First-principles data

Within PBE0, antifluorite Mg2Sn in Fm-3m is found to have a ΔH<sub>f</sub> of -0.25 eV atom⁻¹. When Mg2Sn (Fm-3m) is measured, the formation enthalpy is -80.4 kJ/mol (298 K, derived from thermodynamic data).
Within optB86b-vdW, IrO2 in P42/mnm is found to have a ΔH<sub>f</sub> of -0.95 eV atom⁻¹. When it is measured, the formation enthalpy is -242.7 kJ/mol (298.15 K).
Within vdW-DF-cx, monoclinic Cu<sub>2</sub>GeS<sub>3</sub> is found to have a ΔH<sub>f</sub> of -0.35 eV atom⁻¹. Measurements on Cu2GeS3 (Cc) find a formation enthalpy of -213.7 kJ/mol, or -0.3691 eV/atom (298 K, EMF with Cu4RbCl3I2 solid electrolyte).
CeN in Fm-3m was studied in r2SCAN+rVV10, where its ΔH<sub>f</sub> equals -1.75 eV atom⁻¹. As measured, CeN (Fm-3m) has a formation enthalpy of -78 kcal/mol (298 K).
C40 NbSi<sub>2</sub> was studied in r2SCAN meta-GGA, where its ΔH<sub>f</sub> equals -0.54 eV atom⁻¹. Experiment gives it a formation enthalpy of -32.1 kcal/mol, or -0.464 eV/atom (298 K).
Within revTPSS, wolframite-type MgWO<sub>4</sub> is found to have a ΔH<sub>f</sub> of -2.41 eV atom⁻¹. As measured, it has a formation enthalpy of -1518.3 kJ/mol (298 K, drop solution calorimetry).
CsYTe3O8 in R-3 was studied in revPBE+D3, where its ΔH<sub>f</sub> equals -1.67 eV atom⁻¹.
zinc-blende HgSe in F-43m was studied in DFT (PBEsol), where its ΔH<sub>f</sub> equals -0.21 eV atom⁻¹. In experiments on it, the formation enthalpy is -58.6 kJ/mol (sphalerite).
Within PBE+D3, Rh<sub>2</sub>TiSn in I4/mmm is found to have a ΔH<sub>f</sub> of -0.77 eV atom⁻¹.
Within AM05, Cr<sub>5</sub>Ge<sub>3</sub> in I4/mcm is found to have a ΔH<sub>f</sub> of -0.06 eV atom⁻¹.
HoRh in Pm-3m was studied in PET-OMat (a learned potential that was trained on PBE), at its own relaxed structure and not DFT's, where its ΔH<sub>f</sub> equals -0.88 eV atom⁻¹. When HoRh (Pm-3m) is measured, the formation enthalpy is -174 kJ/mol (298 K, high temperature calorimetry).
Within DFT (PBEsol), orthorhombic As<sub>2</sub>O<sub>5</sub> is found to have a ΔH<sub>f</sub> of -1.18 eV atom⁻¹. In the lab, As2O5 (P212121) shows a formation enthalpy of -924.9 kJ/mol, or -1.369 eV/atom (orthorhombic, 298.15 K).